| Crystal | Space group | Functional | Shear modulus G [GPa] | Modulus of elasticity in tension [GPa] | expt. |
|---|---|---|---|---|---|
| Ba3SrMg4F16 | Cm | DFT (r2SCAN) | 34 | 87 | - |
| Mn18Be8AlSi27 | P4mm | DFT (r2SCAN) | 171 | 406 | - |
| LiTiFeGa | F-43m | DFT (r2SCAN) | 61 | 150 | - |
| Ba2BiAlO6 | Fm-3m | DFT (r2SCAN) | 94 | 231 | - |
| Fe6C | C2/m | DFT (r2SCAN) | 79 | 208 | - |
| Zr2Cr3Ni | Cmcm | DFT (r2SCAN) | 59 | 149 | - |
| Sr3CdFe4O12 | I4/mmm | DFT (r2SCAN) | 89.4 | 228 | - |
| Sc2Bi | P4/nmm | r²SCAN+rVV10 | 41.5 | 104 | - |
| C14 TiMn2 | - | DFT (r2SCAN) | 93 | 206 | Young's modulus 217 GPa (micro-indentation at room temperature) |
| ZnSnN2 | Pmc21 | r²SCAN+rVV10 | 70 | 182 | - |
| CuTiO3 | Cc | r²SCAN+U | 54 | 146 | - |
| Ti3CrC4 | Cmmm | DFT (r2SCAN) | 186 | 451 | - |
| WC-type RuB | - | DFT (r2SCAN) | 193 | 484 | - |
| Mo2O3 | R-3c | DFT (r2SCAN) | 169 | 425 | - |
| Cu4FeTiO6 | P1 | r²SCAN+U | 43 | 118 | - |
| Y5Co22Al3 | Cmmm | DFT (r2SCAN) | 55 | 146 | - |